ScInAuAl (No. 47) (keeping the ScInGaAl lattice) was studied in GGA-PBEsol, where its electronic density of states near the Fermi level (within about 0.2 eV) equals 0.435 states/eV per atom.
Cu3BiS4 (I-42m) was studied in PET-OMAD-S (machine-learned potential), where its atomic volume equals 19.6 Å³/atom.
MgCd$_{2}$Zn$_{3}$O$_{6}$ (No. 146) was studied in GGA-PBEsol, where its atomic volume equals 13.1 Å³/atom.
Within HSE, Mo2Si3C5 (R3m) (-0.5% uniaxial strain along [0001]) is found to have a calculated band gap of 0.00 eV.
WSi$_{3}$C$_{4}$ (No. 38) was studied in r2SCAN+SOC, where its electronic density of states near the Fermi level (within about 0.2 eV) equals 0.286 states/eV per atom.
Within GGA-PBEsol, Mg$_{2}$Nb$_{2}$S$_{7}$ (No. 12) is found to have a formation energy from the elements of -0.92 eV atom⁻¹.
Within GGA-PBEsol, MgCd2S2Se (I-4m2) is found to have a lowest optical-branch frequency at the BZ center (negative for an imaginary mode) of 44.82 cm^-1, an average lattice thermal conductivity at room temperature of 6.475 W/(m K), a κ$_{L}$ perpendicular to c at room temperature of 7.191 W/(m K) and a Tr(κ$_{L}$)/3 at room temperature with zero isotopic mass variance of 6.633 W/(m K).
Within r²SCAN, HfZr$_{2}$Ru$_{3}$ (No. 123) is found to have an electronic density of states near the Fermi level (within about 0.2 eV) of 0.238 states/eV per atom.
lithium iodate (LiIO$_{3}$) (No. 173) was studied in AM05, where its atomic volume equals 13.2 Å³/atom. In experiments on it, the volume is 13.44 Å³/atom (diffraction).
SrMgNI (No. 187) was studied in r²SCAN, where its formation energy from the elements equals -1.05 eV atom⁻¹.
PtPdAl2 (Fm-3m) was studied in HSE (remark: doubtful: it includes the strain energy of another functional's geometry), where its formation energy from the elements equals -1.10 eV atom⁻¹.
Ir$_{3}$Au (No. 166) was studied in HSE03, where its calculated band gap equals 0.00 eV.
Within HSE, Ba$_{2}$As (No. 139) (-1.5% (100) biaxial strain) is found to have a calculated band gap of 0.00 eV.
Sc$_{4}$Se$_{3}$STe$_{2}$ (No. 5) (-2% (010) biaxial strain) was studied in GGA-PBEsol (remark: without LO-TO splitting), where its highest phonon wavenumber at q = 0 (without LO–TO splitting) equals 317 cm^-1.
WRuCoPd (No. 47) was studied in MS-B86bl (remark: doubtful: it includes the strain energy of another functional's geometry), where its formation energy from the elements equals 0.01 eV atom⁻¹.
In$_{2}$Ga$_{2}$BAs$_{5}$ (No. 119) was studied in GAM (remark: without LO-TO splitting), where its highest phonon wavenumber at q = 0 (without LO–TO splitting) equals 514 cm^-1.